silver ferrite [R-3m] by r2SCAN => N(E) within ~0.2 eV of EF 0.766 states/eV per atom, mean magnitude of the group velocity on the Fermi surface 2.006 10⁵ m/s, spin polarization near the Fermi level 18.15 %, largest local spin magnetic moment μ_spin 2.447 Bohr magnetons
B2 iron monoaluminide, +2% uniaxial strain along [001], other dimensions held by PBE => N(E) within ~0.2 eV of EF 1.133 states/eV per atom, mean magnitude of the group velocity on the Fermi surface 2.937 10⁵ m/s, spin polarization near the Fermi level -78.89 %, largest local spin magnetic moment μ_spin 0.836 Bohr magnetons, E(ε) − E(0) 3.691 meV/atom, stress along the uniaxial loading direction (positive for tension) 4.585 GPa [measured: unstrained FeAl (Pm-3m): ordered moment = 0 μB (for Fe)]
1T-PtSe2 [P-3m1], +2.25% shear strain between [1-100] and [0001] by rVV10 => N(E) within ~0.2 eV of EF 0.237 states/eV per atom, E(ε) − E(0) 0.971 meV/atom, shear stress component 0.617 GPa
hcp iron [P6_3/mmc] by r2SCAN => N(E) within ~0.2 eV of EF 1.152 states/eV per atom, mean magnitude of the group velocity on the Fermi surface 3.841 10⁵ m/s
CdSnO2 [P4/mmm], on the lattice of CdZnO2 by PBEsol => N(E) within ~0.2 eV of EF 0.156 states/eV per atom, mean magnitude of the group velocity on the Fermi surface 5.773 10⁵ m/s
Fe2PtCo [I4/mmm] by LDA => N(E) within ~0.2 eV of EF 1.222 states/eV per atom, mean magnitude of the group velocity on the Fermi surface 2.857 10⁵ m/s, spin polarization near the Fermi level -14.08 %, largest local spin magnetic moment μ_spin 2.501 Bohr magnetons
TiTaCo6 [P4/mmm], +3% uniaxial strain along [100], other dimensions held by PBEsol => N(E) within ~0.2 eV of EF 1.190 states/eV per atom, E(ε) − E(0) 10.68 meV/atom, stress along the uniaxial loading direction (positive for tension) 10.41 GPa
ordered Sn0.125Si0.875 [P3m1] by LDA => N(E) within ~0.2 eV of EF 0.101 states/eV per atom
TaVN2 [Amm2] by LDA => N(E) within ~0.2 eV of EF 0.120 states/eV per atom
La2NiSiTe6 [P4/mmm], at 5 GPa by PBEsol => N(E) within ~0.2 eV of EF 0.517 states/eV per atom
HfNb4N5 [I4/m], +4.5% shear strain between [001] and [100] by WC => N(E) within ~0.2 eV of EF 0.321 states/eV per atom
FeSn [P6/mmm], on the lattice of FeGe by PW91 => N(E) within ~0.2 eV of EF 0.847 states/eV per atom, spin polarization near the Fermi level -65.10 %, largest local spin magnetic moment μ_spin 1.266 Bohr magnetons [measured: unstrained FeSn (hexagonal kagome (CoSn type), P6/mmm): ordered moment = 1.85 μB (for Fe, 100 K)]